{"compound": "AlB2-type CaSi2", "space_group": "P6/mmm", "system": "at 5 GPa", "expt.": "CaSi2 (P-3m1) at ambient pressure: volume 22.25 Å³/atom (diffraction)", "method": "BLYP", "V/N [A^3/atom]": 19.9}